Within DFT-LDA, CoF8Mg3 (C2/m, #12) is found to have a maximum local spin moment of 2.607 μB.
Within GAM, EuH2C2O6 (Amm2, #38) is found to have a maximum local spin moment of 6.274 μB.
Within r2SCAN+D3(BJ)-ATM, rhenium replacing aluminum (Re_Al) (site 3 of 3) in aluminum tetraoxycarbide (Cmc21, #36) (1 out of 16) (remark: doubtful: differences from other cells or methods may come from unequal k-meshes, smearings or other settings) is found to have a maximum local spin moment of 0.819 μB.
Ti2Nb2Mo2CoCu (P-4m2) was studied in optB88-vdW (remark: doubtful: the smearing may have much effect on the result), where its maximum local spin moment equals 0.002 μB.
Ba2RuFeO6 (Fm-3m) was studied in DFT (PBEsol) (remark: not the ground state), where its maximum local spin moment equals 3.496 μB.
CuFeI4 (C2) was studied in BEEF-vdW, where its maximum local spin moment equals 3.453 μB.
Within PBEsol+SOC, SrFe2O6 (P-31m) (remark: not the ground state) is found to have a maximum local spin moment of 2.236 μB and a maximum magnitude of the site-projected orbital moment of 0.004 μB.
Within r2SCAN+rVV10, Y6IrO12 (R-3) is found to have a maximum local spin moment of 1.405 μB.
In the lab, O6RuScSr2 (P21/c) shows an ordered moment of 1.97 μB (for Ru, 3 K, neutron powder diffraction). Within r2SCAN+D3(BJ), O6RuScSr2 (C2/m, #12) (remark: not the ground state) is found to have a maximum local spin moment of 1.760 μB.
Within MS-PBEl, eldfellite (FeNaO8S2) (remark: not the ground state) is found to have a maximum local spin moment of 4.175 μB.
Within DFT (r2SCAN), a (110)-oriented film of Cl6Cs2NaTi (~11 Å thick) is found to have a maximum local spin moment of 0.879 μB.
When La2MnNiO6 (double perovskite) is measured, the ordered moment is 3 μB (ceramic, for Mn, neutron diffraction). double perovskite La2MnNiO6 (P21/c, #14) was studied in HSEsol, where its maximum local spin moment equals 2.817 μB.